First-principles data

marcasite-type OsP₂ (Pnnm), ε_[010] = +0.8%, uniaxial by DFT (r2SCAN) => average volume per atom 14.9 Å^3/atom [observed: unstrained OsP2 (Pnnm): volume 14.45 Å³/atom (120 K, diffraction)]
Co5 Fe8 Ni3 (P2/m), +1.6% equibiaxial strain in (001) by DFT-PBE => average volume per atom 11.7 Å^3/atom
MgZn3O4 (Amm2), -2% uniaxial strain along [100] by DFT-PBEsol => average volume per atom 12.4 Å^3/atom
Co2 Ni1 (Cm), ε_[001] = +2%, uniaxial by PET-OMat-S (machine-learned potential) => average volume per atom 10.9 Å^3/atom